DFT results

[r2SCAN+U] CuNiF6 in R-3: largest local moment = 2.17 Bohr magnetons, spontaneous magnetization = 0.13 T
[r2SCAN] orthorhombic Rb2PbO3 in Pnma: computed minimum vertical gap between the valence and conduction bands = 1.87 eV
[PBE] orthorhombic ZrIrB in Pnma: elastic shear modulus = 115 GPa, E-modulus = 294 GPa
[r2SCAN] rhombohedral MnF3 in R-3c: computed band-gap energy = 0.00 eV
[HSE06] Cs2YF5 in P4/mmm: computed minimum vertical gap between the valence and conduction bands = 8.21 eV
[r2SCAN] CdMoO3(SO4) in P21: total magnetic moment per atom = 0.00 μ_B/atom
[r2SCAN+rVV10] OsOF2 in Cmc21: density ρ = 8.50 g/cm^3, energy relative to competing phases = 89 meV/atom, cohesive energy (E_coh) = 4.83 eV/atom
[r2SCAN+U] rhombohedral CrVF6 in R-3: largest local moment = 2.43 Bohr magnetons, spontaneous magnetization = 0.61 T, E(lowest non-FM order) − E(FM) = 2 meV per magnetic atom
[r2SCAN] tetragonal CdCr5S8 in I-4m2: formation enthalpy = -0.99 eV/atom
[r2SCAN] orthorhombic Ag2BaSnSe4 in I222: computed minimum vertical gap between the valence and conduction bands = 0.72 eV
[r2SCAN] monoclinic LaBiFe2O6 in Cm: total magnetic moment per atom = 0.00 μ_B/atom
[PBE] cubic UMgRu2 in Fm-3m: formation enthalpy = -0.18 eV/atom
[r2SCAN+rVV10] trigonal SiAs2 in P-3m1: density ρ = 5.42 g/cm^3, energy relative to competing phases = 261 meV/atom, cohesive energy (E_coh) = 3.49 eV/atom, N(EF) = 0.40 per eV per atom; vs experiment: SiAs2 (Pbam): density 4.3 g/cm³
[r2SCAN+D3] rhombohedral PBr3Cl14 in R3: formation enthalpy = -0.37 eV/atom
[r2SCAN] monoclinic K3FeO4 in P21/m: atomic volume = 17.7 Å³/atom; vs experiment: K3FeO4 (Pnma): volume 17.15 Å³/atom (diffraction)
[r2SCAN] Li2CdTi3O8 in R-3m: formation enthalpy = -2.78 eV/atom
[HSE06] Cu2MnTe2 in C2/c: computed minimum vertical gap between the valence and conduction bands = 0.97 eV
[r2SCAN] cubic Y2NiAu in Fm-3m: total magnetic moment per atom = 0.00 μ_B/atom
[r2SCAN] orthorhombic K2HgS2 in Pbcm: density ρ = 3.68 g/cm^3, energy relative to competing phases = -54 meV/atom, cohesive energy (E_coh) = 2.63 eV/atom
[PBE] orthorhombic YNi2Al5 in Immm: formation enthalpy = -0.58 eV/atom
[r2SCAN+U] triclinic Na2Lu2FeO5 in P1: formation enthalpy = -2.78 eV/atom
[the learned potential PET-OMATPES] rhombohedral Cs2Cu3O4 in R-3m: energy of the lowest competing structure found relative to the crystal (both relaxed with a machine-learned potential only) = -6 meV/atom
[r2SCAN] ThZr2O6 in P-31m: total magnetic moment per atom = 0.00 μ_B/atom
[r2SCAN] orthorhombic AgSH in Fdd2: density ρ = 4.18 g/cm^3, energy relative to competing phases = 1 meV/atom, cohesive energy (E_coh) = 2.86 eV/atom
[r2SCAN+U] TaMoCl7 in P42/mmc: density ρ = 3.39 g/cm^3, energy relative to competing phases = 90 meV/atom
[r2SCAN] hexagonal PmCo5 in P6/mmm: density ρ = 8.58 g/cm^3, energy relative to competing phases = 7 meV/atom, N(EF) = 0.91 per eV per atom
[HSE06] monoclinic KAg3F3 in C2/m: computed band-gap energy = 0.00 eV
[r2SCAN+rVV10] triclinic Na2CuAuBr6 in P1: formation enthalpy = -0.83 eV/atom
[r2SCAN] orthorhombic ZrIr in Pnma: bulk elastic modulus = 188 GPa
[PBEsol+U+V] monoclinic Mn3W2Br12 in C2/m, element: W: mean Hubbard parameter U from linear-response calculations = 3.03 eV, metal–ligand Hubbard ⟨V⟩ (LR) = 0.19 eV, d-orbital contribution to the valence band maximum from PBEsol+U+V = 52 %
[PBE] tetragonal ZnNi2O4 in I41/amd: formation enthalpy = -0.97 eV/atom
[r2SCAN] PdPS in Cmc21: total magnetic moment per atom = 0.00 μ_B/atom